Simulation summary

SevenNet-0 (machine-learned potential) run on Co4AlSi (No. 187) finished: E_f = -0.36 eV atom⁻¹
SevenNet-l3i5 (machine-learned potential) run on Rb2Ge2Cl3Br3 (No. 115) finished: E_f = -1.24 eV atom⁻¹
SevenNet-l3i5 (machine-learned potential) run on platinum silicide (No. 186) (remark: doubtful: it relaxed to a cell whose proportions differ from the given one's by over 8%) finished: E_f = -0.42 eV atom⁻¹; vs observed: PtSi (Pnma): formation enthalpy -120 kJ/mol (298.15 K)
RPBE run on Pb2HfSnO6 (No. 99) (remark: doubtful: it includes the strain energy of another functional's geometry) finished: E_f = -1.78 eV atom⁻¹
LDA run on strontium stannate (No. 127) (remark: doubtful: it includes the strain energy of another functional's geometry) finished: E_f = -2.65 eV atom⁻¹
WC run on Au2O3Cl (No. 166) finished: E_f = 0.10 eV atom⁻¹
LAK run on HfTa2WC4 (R3m) (remark: doubtful: it includes the strain energy of another functional's geometry) finished: E_f = -0.56 eV atom⁻¹
r²SCAN run on RhCu (No. 166) (remark: doubtful: it includes the strain energy of another functional's geometry) finished: E_f = 0.07 eV atom⁻¹
GGA-PBEsol run on CdFeC2O6 (R-3) finished: E_f = -1.30 eV atom⁻¹
r²SCAN run on La2CdGe (Amm2) (remark: doubtful: it includes the strain energy of another functional's geometry) finished: E_f = -0.64 eV atom⁻¹
MACE-MPA-0 (machine-learned potential) run on RuCo (No. 156) finished: E_f = 0.13 eV atom⁻¹
PBE+D3(BJ) run on lanthana (No. 167) (remark: doubtful: it includes the strain energy of another functional's geometry) finished: E_f = -3.37 eV atom⁻¹; vs observed: La2O3 (hexagonal, P-3m1): formation enthalpy -428.7 kcal/mol (298.15 K)
PET-OMat-S (machine-learned potential) run on GdNaInHg (No. 129) finished: E_f = -0.35 eV atom⁻¹
SevenNet-0 (machine-learned potential) run on SrAl2TiO6 (No. 155) finished: E_f = -2.84 eV atom⁻¹
PBE+D3(BJ) run on HfNbPtSe6 (No. 156) finished: E_f = -0.81 eV atom⁻¹
PBE+D4 run on InGaSSe (No. 156) (remark: doubtful: it includes the strain energy of another functional's geometry) finished: E_f = -0.57 eV atom⁻¹
PET-MAD-S 1.6 (machine-learned potential) run on InGaAl2Sb4 (No. 6) finished: E_f = -0.23 eV atom⁻¹
SevenNet-0 (machine-learned potential) run on Fe8CuNi3 (No. 164) finished: E_f = 0.03 eV atom⁻¹
SevenNet-l3i5 (machine-learned potential) run on InGa6N2Sb5 (No. 160) finished: E_f = 0.12 eV atom⁻¹
r²SCAN run on Fe3Pd (No. 187) (remark: doubtful: it includes the strain energy of another functional's geometry) finished: E_f = 0.19 eV atom⁻¹
vdW-DF-cx run on AlIn2GaO6 (No. 146) (remark: doubtful: it includes the strain energy of another functional's geometry) finished: E_f = -2.12 eV atom⁻¹
r2SCAN+D3(BJ)-ATM run on zinc silicon nitride (No. 187) finished: E_f = 0.32 eV atom⁻¹
PBE+D3 run on InB6Sb7 (No. 42) finished: E_f = 0.89 eV atom⁻¹
LDA run on Ge6SiC5 (No. 8) (remark: doubtful: it includes the strain energy of another functional's geometry) finished: E_f = 0.70 eV atom⁻¹
BLYP run on Co2Ni3Si10 (No. 139) finished: E_f = -0.18 eV atom⁻¹
vdW-DF-C09 run on SnBi2Te4, isolated sheet finished: E_f = -0.20 eV atom⁻¹
GGA-PBE run on MoRe3 (I4/mmm) finished: E_f = 0.12 eV atom⁻¹
MACE-MPA-0 (machine-learned potential) run on LaAgOSe (P3m1) (remark: doubtful) finished: E_f = -1.74 eV atom⁻¹
r²SCAN run on LiAlMn4Se8 (No. 216) (remark: not the ground state) finished: E_f = -0.87 eV atom⁻¹
r²SCAN run on MgZnO2 (No. 166) finished: E_f = -2.25 eV atom⁻¹
GGA-PBEsol run on HfPt7Si8 (No. 6) finished: E_f = -0.69 eV atom⁻¹
r²SCAN run on ZrTi3Si4 (No. 26), Pmc21 ordered phase, 30% dissimilar pairs finished: E_f = -0.82 eV atom⁻¹